DFT results

2H-SnS$_2$, +0.75% [11-20]/[0001] shear strain; GW (G0W0 from PBE) (remark: doubtful: the k-points may have missed a band edge, or a crossing of bands); theoretical band gap E$_g$: 1.99 eV; vs measured: unstrained SnS2 (CdI2 type, berndtite, P-3m1): band gap = 2.2 eV
Mo4GaS8 (F-43m); rev-vdW-DF2; theoretical band gap E$_g$: 0.00 eV
Ga$_5$InN$_6$ (Cm, No. 8), -0.5% biaxial strain parallel to (001); GGA-PBEsol; theoretical band gap E$_g$: 1.26 eV
CrO$_3$ (Ama2, No. 40); GW (G0W0 from PBEsol); theoretical band gap E$_g$: 4.00 eV; vs measured: band gap = 2.0 eV
Zn2STe (P-4m2), -2% biaxial strain in the (001) plane; PBEsol+D3(BJ); theoretical band gap E$_g$: 0.68 eV; vs measured: unstrained ZnS0.5Te0.5 (alloy): band gap = 2.36 eV
AlB$_3$N$_4$ (P-6m2, No. 187); PBE0; theoretical band gap E$_g$: 4.46 eV
CaZrCo4Si4 (C2/m), -0.75% uniaxial strain along [010]; GGA-PBEsol; theoretical band gap E$_g$: 0.00 eV
SnZrMg$_2$O$_6$ (Fm-3m, No. 225); HSE06@PBE; theoretical band gap E$_g$: 2.41 eV
MoVNb$_2$Ta$_2$N$_6$ (P-6, No. 174), +3% [0001] uniaxial strain, lateral dimensions fixed; GGA-PBE; theoretical band gap E$_g$: 0.00 eV
Ga$_3$InP$_2$Sb$_2$ (R3m, No. 160), using the InGa$_3$As$_2$Sb$_2$ cell parameters; GGA-PBE; theoretical band gap E$_g$: 0.00 eV
TiMgO$_3$ (R3c, No. 161), using the MgSiO$_3$ cell parameters; SCAN; theoretical band gap E$_g$: 4.20 eV; vs measured: unstrained TiMgO3 (geikielite, R-3): band gap = 3.7 eV
Li2MnFeO4 (P2), -0.5% biaxial strain in the (001) plane; GGA-PBEsol; theoretical band gap E$_g$: 0.00 eV
Na3CuO3 (P42/mnm), +1.5% biaxial strain in the (110) plane; B3LYP; theoretical band gap E$_g$: 3.00 eV
Y$_3$NTe$_3$ (P-62m, No. 189); LDA; theoretical band gap E$_g$: 0.00 eV
ordered WS$_{1.2}$Se$_{0.8}$ (Cm, No. 8), -0.8% biaxial strain parallel to (001); HSE06@PBE; theoretical band gap E$_g$: 1.42 eV
Ti$_4$SnC$_3$Ge$_2$ (P3m1, No. 156); GGA-PBEsol; theoretical band gap E$_g$: 0.00 eV
CsO (Immm, No. 71), +2% strain applied along the [001] axis; GGA-PBE; theoretical band gap E$_g$: 1.62 eV
CuAu-ordered InCuTe$_2$; WC; theoretical band gap E$_g$: 0.00 eV; vs measured: InCuTe2 (I-42d): band gap = 1.06 eV
zincblende GaN, +1.6% strain applied along the [001] axis; GW (G0W0 from PBE); theoretical band gap E$_g$: 2.34 eV; vs measured: unstrained GaN (zincblende, F-43m): band gap = 3.24 eV (300 K, direct)
InSe, ultrathin sheet, under an in-plane biaxial strain of -1.5%; HSE06@PBE; theoretical band gap E$_g$: 2.30 eV
Na$_2$SiO$_3$ (Cmc2$_1$, No. 36), +2% (010) biaxial strain, out-of-plane dimension fixed; GGA-PBEsol; theoretical band gap E$_g$: 3.71 eV
SnMgC$_2$N$_4$ (C2/m, No. 12); HSE06@PBE; theoretical band gap E$_g$: 1.05 eV
Li3BiTe3 (R3c); PBE0; theoretical band gap E$_g$: 2.84 eV
GdOBr (P4/nmm, No. 129); HSE; theoretical band gap E$_g$: 5.43 eV
H$_2$PbO$_2$ (Cm, No. 8); HSE06@PBE; theoretical band gap E$_g$: 3.39 eV
AlGa2N3 (Cc); HSE06@PBE; theoretical band gap E$_g$: 3.83 eV; vs measured: AlGa2N3 (alloy, P63mc): band gap = 4.09 eV (film, photoluminescence peak)
Al$_3$GaZn$_2$O$_8$ (R-3m, No. 166), using the Zn$_2$InAl$_3$O$_8$ cell parameters; HSE; theoretical band gap E$_g$: 4.90 eV
2H-InCuO$_2$, -3% (0001) biaxial strain, out-of-plane dimension fixed; GGA-PBEsol; theoretical band gap E$_g$: 0.53 eV
thortveitite-type Cd$_2$As$_2$O$_7$; PBE0@PBE; theoretical band gap E$_g$: 4.14 eV
ordered CdS$_{0.8}$Se$_{0.2}$ (Imm2, No. 44), +2.4% strain applied along the [001] axis; GLLB-SC; theoretical band gap E$_g$: 1.94 eV
CsCl-type NiBe, -0.8% biaxial strain parallel to (001); GGA-PBE; theoretical band gap E$_g$: 0.00 eV
Sn$_3$CdO$_4$ (P4mm, No. 99), using the MgSn$_3$O$_4$ cell parameters; HSE06@PBE; theoretical band gap E$_g$: 0.72 eV